We ran BEEF-vdW on Ti4ZrMo3C4 [R3m, No. 160] and found that its volume per atom is 13 Å³ per atom.

When RhPd [P3m1, No. 156] is calculated with r2SCAN+SOC, the density of states within about 0.2 eV of the Fermi energy is 1.660 states/eV per atom and the mean Fermi velocity ⟨vF⟩ is 2.748 10⁵ m/s.

When Ge7C3 [Imm2, No. 44] is calculated with DFT (PBEsol), the volume per atom is 16 Å³ per atom.

We ran DFT (LDA) on MgLaNi2Si2 [P-3m1, No. 164] and found that its density of states within about 0.2 eV of the Fermi energy is 0.620 states/eV per atom.

When Hf2NiAl3 [R-3m] is calculated with PBEsol+DMFT, the long-time d-shell moment in the paramagnet (maximum over sites) is 0.070 μB, the largest instantaneous d-shell moment m_inst is 1.021 μB and the quasiparticle mass enhancement is 1.061.

We ran PET-OMAD-S+D3(BJ) (machine-learned potential) on Mg6ZrTe8 [Fm-3m, No. 225] and found that its volume per atom is 26 Å³ per atom.

When Au2CdSiSeS2Te [Cm, No. 8] is calculated with hybrid DFT (HSE06), the mean separation ⟨d⟩ between sulfur and its 3 closest neighbors is 2.370 Å and the mean separation ⟨d⟩ between selenium and its 3 closest neighbors is 2.435 Å.

We ran DFT (r2SCAN) on CuGeBi [F-43m] and found that its volume per atom is 22 Å³ per atom.

When cubic aluminum phosphide (+1% axial strain in the [110] direction) is calculated with PET-OMAD-S (machine-learned potential), the volume per atom is 21 Å³ per atom.

We ran OFR2 on Cu2MgGeSe4 [I-42m, No. 121] and found that its ΔHf is -0.5 eV atom⁻¹.

We ran hybrid DFT (HSE06) on Ca2MgTe3 [P-3m1] (remark: doubtful: it includes the strain energy of another functional's geometry) and found that its ΔHf is -1.5 eV atom⁻¹.

When HfRuCoSi [F-43m, No. 216] is calculated with DFT (LDA), the net spin moment is 0.2 μB/atom.

When rhombohedral KNbO3 [R3m] (+1% biaxial strain in the (10-10) plane) is calculated with hybrid DFT (HSE06), the theoretical direct gap Eg,dir is 4.503 eV.

When YRhCuZn [F-43m] is calculated with SevenNet-0 (machine-learned potential), the volume per atom is 17 Å³ per atom.

We ran DFT (PBEsol) on cubic hafnium(IV) nitride [I-43d, No. 220] (+3% axial strain in the [110] direction) and found that its theoretical E_gap is 0.9 eV. Measurements on unstrained Hf3N4 (I-43d) find a band gap of 1.8 eV (at an unstated temperature, by x-ray absorption and emission).

When BeHgS2 [Pmc2_1, No. 26] is calculated with PET-OMat-S (machine-learned potential), the ΔHf is -0.5 eV atom⁻¹.